Calculated properties

1. La2Zn5Al3 (P-4m2, no. 115), neutral aluminum monovacancy (V_Al) (5-fold site), 30 atoms per supercell: HSE06 hybrid DFT DOS near EF (about ±0.4 eV) 0.414 states/eV per atom
2. Tl3TaS4 (I-43m, no. 217): BEEF-vdW calculated largest energy gap near the Fermi level 2.619 eV, calculated energy gap between occupied and unoccupied states 2.619 eV [experiment: band gap 2.6 eV]
3. BaCaGeS4 (P21/m, no. 11), sulfur-site nitrogen (N_S) (site 1 of 3), 1 out of 16: r2SCAN meta-GGA net magnetic moment of the simulation cell (spin only) 1 μ_B, maximum local spin moment 0.639 μ_B
4. chalcopyrite AgAlS2 (I-42d): HSE06 hybrid DFT calculated band gap 3.18 eV [experiment: band gap 3.13 eV (single crystal, room-temperature gap)]
5. AlB2-type magnesium diboride (P6/mmm, no. 191), magnesium-site zirconium (Zr_Mg), 1 out of 24: r2SCAN+SOC (remark: doubtful: it includes the strain energy of another functional's geometry) substitution energy -2.33 eV
6. Sr3Ca3As4P2 (P-62m, no. 189), phosphorus-site tin (Sn_P), 1 out of 6: GGA-PBEsol (remark: doubtful) net magnetic moment of the simulation cell (spin only) 0.245 μ_B, maximum local spin moment 0.035 μ_B
7. ZrTaIr2Si2 (P21/m), Sc substituting for Ta, 1 in 4: HSE06 hybrid DFT DOS near EF (about ±0.4 eV) 0.351 states/eV per atom
8. YRh2Pt (C2/m, no. 12), neutral platinum monovacancy (V_Pt) (site 2 of 2), 36-atom supercell, referenced to the pure elements: SG4 (remark: doubtful: it includes the strain energy of another functional's geometry) defect formation energy 2.29 eV
9. Cs2K2CdAs2 (R-3m, no. 166): GGA-PBEsol cell volume per atom 42.1 Å³ per atom
10. InFeIr2O7 (Imma, no. 74): PET-OMat-S (machine-learned potential) (remark: not the ground state) highest Gamma-point phonon wavenumber of the calculated cell 735.0 cm^-1, enthalpy of mixing ΔH_mix from the Fd-3m end members In2Ir2O7 and Fe2Ir2O7 -8.691 meV atom⁻¹
11. YMn2B2 (I4/mmm, no. 139), boron-site gallium (Ga_B), 1 out of 10: r2SCAN meta-GGA substitution energy 0.61 eV
12. SnGe8Si3 (Cm), neutral Ge-on-Si antisite (next to 3 Ge and 1 Si), 24-atom cell: HSEsol calculated largest energy gap near the Fermi level 0.629 eV, calculated energy gap between occupied and unoccupied states 0.629 eV
13. BaCaAg2Te2F2 (P4mm, no. 99): HSE06 hybrid DFT unit cell dimension a 4.350 Å, cell length c 9.789 Å, mass per unit volume 6.152 g/cm³, nearest-neighbor distance averaged over all atoms 2.695 Å, mean interatomic distance between tellurium and its 4 nearest neighbouring atoms 2.892 Å
14. BaCu2O2 (I41/amd, no. 141): r2SCAN meta-GGA ΔEf -1.52 eV atom⁻¹
15. SrAuZn (Pnma): HSE06 hybrid DFT calculated band gap 0.00 eV
16. La3FeAl3Si2 (P-62m, no. 189), (10-10) face, 6.1 Å thick: PBEsol+SOC DOS near EF (about ±0.2 eV) 0.966 states/eV per atom, maximum local spin moment 1.760 μ_B, largest absolute orbital contribution to an atom's magnetic moment 0.074 μ_B
17. Zn7S5Te2 (Cm, no. 8), neutral zinc monovacancy (V_Zn) (site 3 of 7), 28 atoms per supercell: r2SCAN-L (remark: doubtful: the moment doesn't fit the electron count, so bands are partly filled on this k-mesh) calculated largest energy gap near the Fermi level 1.471 eV, calculated energy gap between occupied and unoccupied states 0.000 eV
18. NbNiSi (Pnma, no. 62): GGA-PBEsol DOS near EF (about ±0.4 eV) 0.611 states/eV per atom
19. CuAu-ordered copper indium sulfide (P-4m2, no. 115), indium-site iron (Fe_In), 1 out of 8: r2SCAN meta-GGA substitution energy 0.61 eV
20. MnAl (Pm-3m), Co substituting for Mn, 1 in 16: HSE06 hybrid DFT DOS near EF (about ±0.4 eV) 0.312 states/eV per atom, spin polarisation in the vicinity of the Fermi level -47.89 %, net magnetic moment of the simulation cell (spin only) 55.86 μ_B, maximum local spin moment 3.938 μ_B
21. LaAu2AgAl2 (P-3m1, no. 164), (10-10) face, 11.5 Å thick: DFT-LDA (remark: doubtful: it includes the strain energy of another functional's geometry) surface formation energy 1.51 J/m²
22. Mg3MoO6 (R-3, no. 148), neutral hydrogen interstitial (H_i), 40 atoms per supercell: GGA-PBEsol calculated largest energy gap near the Fermi level 2.634 eV, calculated energy gap between occupied and unoccupied states 0.000 eV
23. CrAu5 (Cmmm, no. 65), neutral antisite chromium on the gold sublattice (Cr_Au) (site 2 of 3), 24-atom cell, Au-rich growth conditions: MACE-MPA-0 (machine-learned potential) defect formation energy 0.45 eV
24. ZrSn2S6 (P-31m): HSE06+D3 cell volume per atom 23.7 Å³ per atom